Compound	Symmetry	Case	Theory	Result	experiment
cesium potassium strontium chloride (CsKSr2Cl6)	Immm, No. 71	-	r2SCAN+rVV10	volume 33.4 Å³ per atom	-
K2Na2Zn2PbGe	Pmmn	-	r2SCAN+rVV10	volume 28.8 Å³ per atom	-
manganese tantalum oxide (Mn3TaO6)	P1, No. 1	-	r2SCAN+U	calculated least direct gap 1.28 eV	-
gold vanadium oxide (AuVO4)	C2/c, No. 15	-	r2SCAN	density 6.93 g/cm³; energy above competing phases 1 meV/atom; cohesive energy 4.74 eV/atom	-
Li2WO4	I4/mmm	-	HSE06	volume 10.5 Å³ per atom	Li2WO4 (C2/c): volume = 10.36 Å³/atom (diffraction)
bismuth aluminum chloride (BiAlCl6)	P21, No. 4	-	HSE06	calculated least direct gap 4.72 eV	-
intermetallic MgPd2Al	Fm-3m, No. 225	no spin	r2SCAN	bulk modulus 137 GPa	-
dicopper oxide	I4/mmm, No. 139	-	HSE06	formation energy -0.39 eV per atom	Cu2O (cuprite, Pn-3m): formation enthalpy = -168.6 kJ/mol, or -0.5825 eV/atom (298 K)